Compound, Space group, System, Functional, Remark, Result, observed
CaCuAs, P63/mmc, compare: mixture, DFT-LDA, -, V_LDA 18.54 Å³ per atom; E_form calculated within the LDA -0.870 eV/atom, -
orthorhombic ZnLu₂BaO₅, Pnma, compare: mixture, DFT-LDA, -, V_LDA 12.62 Å³ per atom; E_form calculated within the LDA -3.215 eV/atom, -
YFeI, P63/mmc, compare: elements, DFT-LDA, -, V_LDA 24.30 Å³ per atom; E_form calculated within the LDA -0.719 eV/atom; maximum local magnetic moment (LDA) 0.89 μB, -
trigonal Zn₄Cs₃Sb₅O₁₈, P321, compare: mixture, DFT-LDA, -, V_LDA 16.80 Å³ per atom; E_form calculated within the LDA -1.745 eV/atom, -
rhombohedral Ti₂ZnMgO₆, R3, compare: mixture, DFT-LDA, -, V_LDA 9.89 Å³ per atom; E_form calculated within the LDA -3.016 eV/atom, -
monoclinic Pt₂C₂O₂Cl₃, Cm, compare: mixture, DFT-LDA, -, V_LDA 18.10 Å³ per atom; E_form calculated within the LDA -0.624 eV/atom, -
trigonal NbSc₂C₂, P3̄m1, compare: elements, DFT-LDA, -, V_LDA 13.85 Å³ per atom; E_form calculated within the LDA -0.686 eV/atom, -
cubic ZrCdF₆, Fm3̄m, compare: mixture, DFT-LDA, -, V_LDA 18.12 Å³ per atom; E_form calculated within the LDA -3.312 eV/atom, -
Rb2CoS3, C2/m, compare: mixture, DFT-LDA, -, V_LDA 25.28 Å³ per atom; E_form calculated within the LDA -0.745 eV/atom; maximum local magnetic moment (LDA) 0.37 μB, -
tetragonal Nb₂Ti₄Mg₃N₉, I4₁/a, compare: mixture, DFT-LDA, -, V_LDA 9.49 Å³ per atom; E_form calculated within the LDA -1.705 eV/atom, -
trigonal DyLi₃S₃, P3̄1m, compare: mixture, DFT-LDA, 4f levels left out, V_LDA 17.87 Å³ per atom; E_form calculated within the LDA -1.678 eV/atom, -
monoclinic FeLiSi₂O₆, P2₁, compare: structure, DFT-LDA, -, V_LDA 25.29 Å³ per atom; E_form calculated within the LDA -2.460 eV/atom; maximum local magnetic moment (LDA) 3.47 μB, FeLiSi2O6 (C2/c): volume 10.42 Å³/atom (diffraction)
orthorhombic Ce₃Si₂B₁₂, Cmmm, compare: elements, DFT-LDA, -, V_LDA 11.10 Å³ per atom; E_form calculated within the LDA -0.524 eV/atom; maximum local magnetic moment (LDA) 0.00 μB, -
LiTl2LuF6, Fm-3m, compare: mixture, DFT-LDA, -, V_LDA 14.03 Å³ per atom; E_form calculated within the LDA -3.040 eV/atom, -
purple plague (Al₂Au), -, compare: elements, DFT-LDA, -, V_LDA 17.61 Å³ per atom; E_form calculated within the LDA -0.500 eV/atom, "volume 18.00 Å³/atom (diffraction), formation enthalpy -30.2 kcal/mol (298 K)"
monoclinic Li₄SbS₂Br₃, P2₁/m, compare: mixture, DFT-LDA, -, V_LDA 19.19 Å³ per atom; E_form calculated within the LDA -1.235 eV/atom, -
tetragonal Th₃Pb₂O₈, I4/mmm, compare: mixture, DFT-LDA, -, V_LDA 15.58 Å³ per atom; E_form calculated within the LDA -3.327 eV/atom, -
LaIr3B2, P6/mmm, compare: mixture, DFT-LDA, -, V_LDA 13.41 Å³ per atom; E_form calculated within the LDA -0.650 eV/atom, volume 13.82 Å³/atom (diffraction)
C15 Ir₂Sc, -, compare: structure, DFT-LDA, -, V_LDA 16.04 Å³ per atom; E_form calculated within the LDA -0.742 eV/atom, "volume 16.53 Å³/atom (diffraction), formation enthalpy -198.9 kJ/mol, or -0.6872 eV/atom (powder, direct synthesis calorimetry)"
L21 SnNi₂Mg, -, compare: unasked, DFT-LDA, -, V_LDA 13.63 Å³ per atom; E_form calculated within the LDA -0.316 eV/atom, volume 14.17 Å³/atom (diffraction)
rhombohedral PdZnF₆, R3̄, compare: mixture, DFT-LDA, -, V_LDA 11.27 Å³ per atom; E_form calculated within the LDA -1.875 eV/atom, volume 12.10 Å³/atom (diffraction)
trigonal Be₅ZnN₄, P3m1, compare: mixture, DFT-LDA, -, V_LDA 7.23 Å³ per atom; E_form calculated within the LDA -1.082 eV/atom, -
tetragonal MgLa₂Sb₄, P4̄m2, compare: elements, DFT-LDA, -, V_LDA 28.87 Å³ per atom; E_form calculated within the LDA -0.849 eV/atom, -
rhombohedral PtO₂, R3̄m, compare: structure, DFT-LDA, -, V_LDA 11.34 Å³ per atom; E_form calculated within the LDA -0.757 eV/atom, "PtO2 (phase not stated): formation enthalpy -133.98 kJ/mol, or -0.46287 eV/atom (298 K)"
orthorhombic AgMgSb, Cmcm, compare: mixture, DFT-LDA, -, V_LDA 21.36 Å³ per atom; E_form calculated within the LDA -0.188 eV/atom, AgMgSb (I-4c2): volume 22.27 Å³/atom (diffraction)
trigonal OsLaI, P3̄m1, compare: mixture, DFT-LDA, -, V_LDA 30.07 Å³ per atom; E_form calculated within the LDA -0.728 eV/atom, -
orthorhombic RhNbGe, Pnma, compare: elements, DFT-LDA, -, V_LDA 14.83 Å³ per atom; E_form calculated within the LDA -0.677 eV/atom, -
hexagonal NaTiO₄B, P6̄c2, compare: mixture, DFT-LDA, -, V_LDA 11.01 Å³ per atom; E_form calculated within the LDA -2.830 eV/atom, -
cubic Rh₂ErLi, Fm3̄m, compare: mixture, DFT-LDA, 4f levels left out, V_LDA 14.83 Å³ per atom; E_form calculated within the LDA -0.541 eV/atom, -
rhombohedral Y₂CaK₂Se₅, R3m, compare: mixture, DFT-LDA, -, V_LDA 26.64 Å³ per atom; E_form calculated within the LDA -1.835 eV/atom, -
MgNiF6, R-3, compare: mixture, DFT-LDA, -, V_LDA 10.25 Å³ per atom; E_form calculated within the LDA -2.423 eV/atom, -
orthorhombic PtLa₂Ge₆, Amm2, compare: mixture, DFT-LDA, -, V_LDA 21.00 Å³ per atom; E_form calculated within the LDA -0.620 eV/atom, -